First-principles data

compound  space group  measured  theory  result
UPaCs2Se6  Fm-3m, No. 225  -  r2SCAN+rVV10  shortest U–Se distance 2.73 Å; shortest Pa–Se distance 2.75 Å; shortest Cs–Se distance 3.87 Å
Y3C2Sb  P63/mmc, No. 194  -  r²SCAN  site-resolved magnetic moment (C) 0.15 μB
SnNb4Ta  C2/m, No. 12  -  r²SCAN  mean interband ε″ (800–2500 nm) 48
CrTiTaO6  P-31c  -  r2SCAN+U  electron occupation of the 3d subshell per chromium atom 4.0; band center ε_3d − E_VBM of occupied Cr states -2.20 eV; electron occupation of the 3d subshell per titanium atom 1.9; band center ε_3d − E_VBM of occupied Ti states -3.77 eV; electron occupation of the 5d subshell per tantalum atom 2.3; band center ε_5d − E_VBM of occupied Ta states -4.37 eV
MgGe2Se3  Immm, No. 71  -  r²SCAN  average QTAIM atomic volume of Mg 6.4 Å^3; average QTAIM atomic volume of Ge 17.8 Å^3; average QTAIM atomic volume of Se 29.7 Å^3
AuPt4Sr2As3  P-4m2, No. 115  -  r²SCAN  electron occupation of the 4p subshell per arsenic atom 3.7; centroid of the occupied As 4p PDOS (E_F = 0) -4.35 eV
HfYCa2P4  P2/m, No. 10  -  r²SCAN  interband ε_2 at 3 eV 5.4; interband ε_2 at 5 eV 9.3
Ag2SO4F  C2, No. 5  -  r2SCAN+rVV10  DOS(E_F) 0.63 per eV per atom
rutile vanadium dioxide  -  VO2 (monoclinic M1, P21/c): bulk modulus = 194 GPa (single crystal, 300 K, single-crystal XRD equation of state)  r2SCAN+U  normalized volume derivative of the magnetic moment, (V/M)(dM/dV) 0.70; hydrostatic bulk modulus 209 GPa
ordered PbZr0.625Ti0.375O3  Pm, No. 6  -  r2SCAN+SOC  hole-band spin splitting 11 meV; spin-splitting parameter α of the valence band 0.33 eV Å; CB spin splitting 5 meV; spin-splitting coefficient α for conduction electrons 0.17 eV Å
GaNi4Zr2Sb  P-3m1, No. 164  -  r²SCAN  elastic modulus c11 276 GPa; elastic modulus c12 130 GPa; elastic modulus c13 105 GPa; elastic modulus c33 233 GPa; elastic modulus c44 74.7 GPa; elastic modulus c14 -7.6 GPa
Pt6RhNi  P4/mmm, No. 123  -  r²SCAN  site-resolved magnetic moment (Ni) 1.03 μB; site-resolved magnetic moment (Rh) 1.01 μB